{"compound": "InNiAu2", "space_group": "Pmmm", "method": "DFT-PBE", "density of electronic states g(E) within roughly 0.2 eV on either side of the Fermi level [states/eV per atom]": 0.577, "avg. Fermi velocity v_F [10⁵ m/s]": 5.050, "Voigt–Reuss–Hill shear modulus [GPa]": 35.60, "E_Hill [GPa]": 98.57, "Poisson's ratio (Voigt–Reuss–Hill average)": 0.385, "polycrystalline longitudinal sound velocity [km/s]": 3.688}
{"compound": "CuGeO2", "space_group": "P4/nmm", "method": "vdW-DF-cx", "density of electronic states g(E) within roughly 0.2 eV on either side of the Fermi level [states/eV per atom]": 0.302}
{"compound": "Al3RhRu4Ti2", "space_group": "P4mm", "system": "-2.25% biaxial strain in the (110) plane", "method": "DFT (LDA)", "density of electronic states g(E) within roughly 0.2 eV on either side of the Fermi level [states/eV per atom]": 0.468}
{"compound": "Ge2C3", "space_group": "R-3m", "system": "on the lattice of Si2C3", "method": "DFT (LDA)", "density of electronic states g(E) within roughly 0.2 eV on either side of the Fermi level [states/eV per atom]": 0.150}
{"compound": "delta-SnAu", "space_group": "P63/mmc", "system": "+2% biaxial strain in the (10-10) plane", "method": "DFT (r2SCAN)", "density of electronic states g(E) within roughly 0.2 eV on either side of the Fermi level [states/eV per atom]": 0.317, "avg. Fermi velocity v_F [10⁵ m/s]": 11.69, "average in-plane stress (σ_xx + σ_yy)/2 (tensile > 0) [GPa]": 1.546}
{"compound": "ZnCNi3", "space_group": "Pm-3m", "system": "on the lattice of MgCNi3", "method": "LAK", "density of electronic states g(E) within roughly 0.2 eV on either side of the Fermi level [states/eV per atom]": 0.728, "spin polarization near E_F [%]": -46.59, "largest on-site spin moment [μB]": 0.185}
{"compound": "Cu2NiAg", "space_group": "F-43m", "system": "at 10 GPa", "method": "DFT (r2SCAN)", "density of electronic states g(E) within roughly 0.2 eV on either side of the Fermi level [states/eV per atom]": 0.401, "avg. Fermi velocity v_F [10⁵ m/s]": 6.366}
{"compound": "zirconium(III) nitride", "space_group": "P63/mmc", "method": "PW91", "density of electronic states g(E) within roughly 0.2 eV on either side of the Fermi level [states/eV per atom]": 0.277}
{"compound": "Zr3O", "space_group": "R-3c", "system": "+1.5% uniaxial strain along [0001]", "method": "AM05", "remark": "doubtful", "density of electronic states g(E) within roughly 0.2 eV on either side of the Fermi level [states/eV per atom]": 0.438}
{"compound": "RuNi", "space_group": "P4/mmm", "system": "on the lattice of RuIr", "method": "DFT-PBEsol", "density of electronic states g(E) within roughly 0.2 eV on either side of the Fermi level [states/eV per atom]": 1.629, "avg. Fermi velocity v_F [10⁵ m/s]": 3.240, "largest on-site spin moment [μB]": 0.000}
{"compound": "Sn4Pt", "space_group": "Ccce", "system": "+1.5% uniaxial strain along [001]", "method": "MS2", "density of electronic states g(E) within roughly 0.2 eV on either side of the Fermi level [states/eV per atom]": 0.301}
{"compound": "WGeSi", "space_group": "I4mm", "system": "+2.25% biaxial strain in the (100) plane", "method": "PBE+SOC", "density of electronic states g(E) within roughly 0.2 eV on either side of the Fermi level [states/eV per atom]": 0.225, "avg. Fermi velocity v_F [10⁵ m/s]": 4.477}
{"compound": "AgCuSn2", "space_group": "P4mm", "method": "PBE+SOC", "density of electronic states g(E) within roughly 0.2 eV on either side of the Fermi level [states/eV per atom]": 0.443, "avg. Fermi velocity v_F [10⁵ m/s]": 8.722}
{"compound": "Ni5CoFeMn", "space_group": "P4/mmm", "system": "on the lattice of MnFePtNi5", "method": "DFT (LDA)", "remark": "doubtful", "density of electronic states g(E) within roughly 0.2 eV on either side of the Fermi level [states/eV per atom]": 1.081, "spin polarization near E_F [%]": -22.33}
{"compound": "PbSi3C2Ge2", "space_group": "Cmm2", "system": "at 5 GPa", "method": "DFT (LDA)", "density of electronic states g(E) within roughly 0.2 eV on either side of the Fermi level [states/eV per atom]": 0.256}
{"compound": "Ni2MnO3", "space_group": "P-3m1", "system": "on the lattice of CuNi2O3", "method": "DFT (LDA)", "density of electronic states g(E) within roughly 0.2 eV on either side of the Fermi level [states/eV per atom]": 0.911, "spin polarization near E_F [%]": -25.74, "largest on-site spin moment [μB]": 3.802}
{"compound": "CoCu2Al3", "space_group": "Fmm2", "system": "at 5 GPa", "method": "DFT-PBE", "density of electronic states g(E) within roughly 0.2 eV on either side of the Fermi level [states/eV per atom]": 0.512}
{"compound": "Nb4CN3", "space_group": "Cmmm", "method": "DFT-PBE", "density of electronic states g(E) within roughly 0.2 eV on either side of the Fermi level [states/eV per atom]": 0.412, "Voigt–Reuss–Hill shear modulus [GPa]": 152.6, "E_Hill [GPa]": 390.2, "Poisson's ratio (Voigt–Reuss–Hill average)": 0.279, "polycrystalline longitudinal sound velocity [km/s]": 7.851, "speed of sound (shear waves, polycrystal) [km/s]": 4.349}
{"compound": "WMo", "space_group": "Cmmm", "method": "DFT (r2SCAN)", "density of electronic states g(E) within roughly 0.2 eV on either side of the Fermi level [states/eV per atom]": 0.477, "avg. Fermi velocity v_F [10⁵ m/s]": 8.166, "Voigt–Reuss–Hill shear modulus [GPa]": 141.9, "E_Hill [GPa]": 368.1, "Poisson's ratio (Voigt–Reuss–Hill average)": 0.297, "polycrystalline longitudinal sound velocity [km/s]": 5.769}
{"compound": "L21 Co2MnGe", "system": "on the lattice of MnCo2Si", "observed": "unstrained Co2MnGe (Fm-3m): ordered moment = 3.61 μB (for Mn, spin moment, neutron scattering)", "method": "DFT (LDA)", "density of electronic states g(E) within roughly 0.2 eV on either side of the Fermi level [states/eV per atom]": 0.302, "avg. Fermi velocity v_F [10⁵ m/s]": 5.275, "spin polarization near E_F [%]": 94.69, "largest on-site spin moment [μB]": 3.170}
{"compound": "B4NAs3", "space_group": "R3m", "method": "DFT-PBE", "density of electronic states g(E) within roughly 0.2 eV on either side of the Fermi level [states/eV per atom]": 0.035}
{"compound": "GaAuMg", "space_group": "I-4m2", "method": "DFT-PBEsol", "density of electronic states g(E) within roughly 0.2 eV on either side of the Fermi level [states/eV per atom]": 0.382, "avg. Fermi velocity v_F [10⁵ m/s]": 12.15}
{"compound": "tetragonal tungsten silicide", "space_group": "I4/mmm", "observed": "shear modulus = 204 GPa, Young's modulus = 467.9 GPa, Poisson's ratio = 0.15 (single crystal, ultrasonic pulse echo at room temperature)", "method": "DFT-PBE", "density of electronic states g(E) within roughly 0.2 eV on either side of the Fermi level [states/eV per atom]": 0.089, "Voigt–Reuss–Hill shear modulus [GPa]": 189.6, "E_Hill [GPa]": 441.2, "ΔE relative to P6222 [meV/atom]": -68.35, "Poisson's ratio (Voigt–Reuss–Hill average)": 0.164, "polycrystalline longitudinal sound velocity [km/s]": 6.967}
{"compound": "ordered Hf0.2Ti0.8N", "space_group": "Immm", "method": "PBE+SOC", "density of electronic states g(E) within roughly 0.2 eV on either side of the Fermi level [states/eV per atom]": 0.418}
{"compound": "InAuS2", "space_group": "P3m1", "method": "DFT-PBE", "density of electronic states g(E) within roughly 0.2 eV on either side of the Fermi level [states/eV per atom]": 0.194, "avg. Fermi velocity v_F [10⁵ m/s]": 3.822}
{"compound": "IrPtSi2", "space_group": "Pmn21", "system": "+0.5% uniaxial strain along [100]", "method": "DFT (r2SCAN)", "density of electronic states g(E) within roughly 0.2 eV on either side of the Fermi level [states/eV per atom]": 0.123, "E(ε) − E(0) [meV/atom]": 0.268, "uniaxial tensile stress (negative in compression) [GPa]": 1.183}
{"compound": "antiperovskite Sc3InN", "space_group": "Pm-3m", "method": "DFT (LDA)", "density of electronic states g(E) within roughly 0.2 eV on either side of the Fermi level [states/eV per atom]": 0.438, "Voigt–Reuss–Hill shear modulus [GPa]": 93.79, "E_Hill [GPa]": 224.6, "stiffness matrix element C11 [GPa]": 250.9, "stiffness matrix element C12 [GPa]": 59.94, "stiffness matrix element C44 [GPa]": 92.67}
{"compound": "CoFeO4", "system": "two-dimensional (2D) nanosheet, +1% biaxial strain in its plane", "method": "RPBE", "density of electronic states g(E) within roughly 0.2 eV on either side of the Fermi level [states/eV per atom]": 0.621, "spin polarization near E_F [%]": -59.02, "largest on-site spin moment [μB]": 1.887}
{"compound": "copper dioxide", "space_group": "Cmcm", "system": "at 20 GPa", "method": "LDA (VWN)", "density of electronic states g(E) within roughly 0.2 eV on either side of the Fermi level [states/eV per atom]": 0.760}
{"compound": "Mn2CO", "space_group": "P-6m2", "method": "MS2", "remark": "doubtful", "density of electronic states g(E) within roughly 0.2 eV on either side of the Fermi level [states/eV per atom]": 0.151, "spin polarization near E_F [%]": -18.87}
{"compound": "nickel", "space_group": "Fm-3m", "observed": "shear modulus = 75 GPa (fcc), Young's modulus = 200 GPa (fcc), C11 = 250.8 GPa (fcc, single crystal, 300 K)", "method": "DFT (r2SCAN)", "density of electronic states g(E) within roughly 0.2 eV on either side of the Fermi level [states/eV per atom]": 1.274, "avg. Fermi velocity v_F [10⁵ m/s]": 3.447, "spin polarization near E_F [%]": -77.51, "Voigt–Reuss–Hill shear modulus [GPa]": 105.9, "E_Hill [GPa]": 273.4, "stiffness matrix element C11 [GPa]": 308.1}
{"compound": "MoTiN2", "space_group": "P-3m1", "system": "+3% uniaxial strain along [1-100]", "method": "DFT-PBE", "density of electronic states g(E) within roughly 0.2 eV on either side of the Fermi level [states/eV per atom]": 0.331, "avg. Fermi velocity v_F [10⁵ m/s]": 3.280, "E(ε) − E(0) [meV/atom]": 11.63, "uniaxial tensile stress (negative in compression) [GPa]": 12.38}